First-principles data

We ran vdW-DF3-opt1 on the (100) facet of BaBiS₂F (P4/nmm, #129) (4.2 Å thin film) and found that its ionization energy is 5.8 eV.
We ran r²SCAN on NaAgInGaTe₄ (I4̄, #82) and found that its volume per atom is 34 Å³ per atom.
We ran MACE-MPA-0 (machine-learned potential) on a neutral C interstitial in SrIr2GaSn (P4/nmm) (30-atom cell, from the pure elements) and found that its defect formation enthalpy ΔHf is 1.6 eV.
When Ir₃Co₄ (R3̄m, #166) is calculated with GGA-PBEsol (remark: without LO-TO splitting), the highest optical phonon frequency at Γ is 293 cm^-1.
We ran r²SCAN on the (112̄0) facet of V₄InC₂Sb (P6̄m2, #187) (7.7 Å thin film) and found that its γ_surf is 2.0 J/m².
When a neutral vacancy on the indium sublattice (VIn) (site 3 of 3) in In₃Al₂P₄Sb (Cm, #8) (relative to the pure elements, supercell of 30 atoms) is calculated with HSE06 (remark: doubtful: it includes the strain energy of another functional's geometry), the defect formation enthalpy ΔHf is 4.8 eV.
We ran rVV10 on gold replacing selenium (AuSe) (site 2 of 2) in GaSe (P6̄m2, #187) (1/16 substitution) (remark: doubtful) and found that its substitution energy E_sub is 2.0 eV.
We ran r2SCAN+D3(BJ) on the (100) surface of Y5PtSe4 (I4/mmm) (4.0 Å film) and found that its calculated energy gap is 0.0 eV.
We ran HSE06 on a neutral aluminum-on-gallium antisite defect (AlGa) in GaAlSSe₂ (Cc, #9) (30 atoms per supercell) and found that its average outward breathing displacement of the defect's nearest neighbours is -0.022 angstrom and its maximum host-atom displacement is 0.034 angstrom.
We ran DSH on Al₆P₅As (C2, #5) and found that its calculated energy gap is 2.4 eV.
When SrPdRuGe2 (I-4m2) is calculated with PET-MAD-S 1.6 (machine-learned potential), the bulk elastic modulus is 75 GPa.
We ran r²SCAN on a neutral Pd-on-Sc antisite in ScPd2Ni (P4/mmm) (32-atom cell) (remark: doubtful) and found that its M_tot per cell is 4.693 Bohr magnetons.
When a neutral Ba interstitial in Ba2YPdO6 (Fm-3m) (40-atom cell, from the pure elements) is calculated with vdW-DF-cx (remark: doubtful: it includes the strain energy of another functional's geometry), the defect formation enthalpy ΔHf is 2.5 eV.
We ran r²SCAN on the (101̄0) facet of VCu₂ (P6/mmm, #191) (17.9 Å thin film) and found that its γ_surf is 2.6 J/m².
We ran rev-vdW-DF2 on a neutral tantalum-on-tin antisite defect (TaSn) in TaSn₂Pt₂Se₁₀ (P3̄m1, #164) (45 atoms per supercell) and found that its DOS within ~0.4 eV of EF is 0.259 states/eV per atom.
We ran r²SCAN on lanthanum replacing strontium (LaSr) in Sr₂RhPt₃Si₄ (P4̄m2, #115) (1/8 substitution) and found that its DOS within ~0.4 eV of EF is 0.455 states/eV per atom.
When Ta₂Nb₃Au (Cmmm, #65) is calculated with MS-PBEl, the DOS within ~0.4 eV of EF is 0.963 states/eV per atom.
We ran r²SCAN on MgMnP (P4/nmm, #129) and found that its DOS within ~0.2 eV of EF is 0.320 states/eV per atom, its near-EF spin polarization is 41.79 % and its maximum atom-resolved spin moment is 2.488 Bohr magnetons.
When the (112̄0) facet of RbKAg₂Te₂ (P3̄m1, #164) (7.1 Å thin film) is calculated with WC (remark: doubtful: it includes the strain energy of another functional's geometry), the γ_surf is 0.4 J/m².
We ran HSE06 on iron replacing nickel (FeNi) in Sc₄IrNi₂Cu (R3̄m, #166) (12.5% Fe doping) and found that its DOS within ~0.4 eV of EF is 0.440 states/eV per atom.
When bromine replacing chlorine (BrCl) (site 1 of 2) in RbICl₆ (C2/m, #12) (1/24 substitution) is calculated with LDA (remark: doubtful: it includes the strain energy of another functional's geometry), the substitution energy E_sub is 0.0 eV.
When Ag₂MoO₄ (Fd3̄m, #227) is calculated with LDA (remark: doubtful: it includes the strain energy of another functional's geometry), the formation energy from the elements is -1.3 eV/atom. Experiment gives it a formation enthalpy of -838.2 kJ/mol (powder, 298.15 K, solution calorimetry).
We ran rVV10 on a two-dimensional (2D) nanosheet of Pt₅Se₇Te₃ (Cm, #8) (number of layers: 1) and found that its formation energy from the elements is -0.2 eV/atom.
We ran GGA-PBEsol on a neutral cobalt-on-iridium antisite defect (CoIr) in TaIrCoAl (R3m, #160) (32 atoms per supercell) and found that its M_tot per cell is 0.001 Bohr magnetons and its maximum atom-resolved spin moment is 1.321 Bohr magnetons.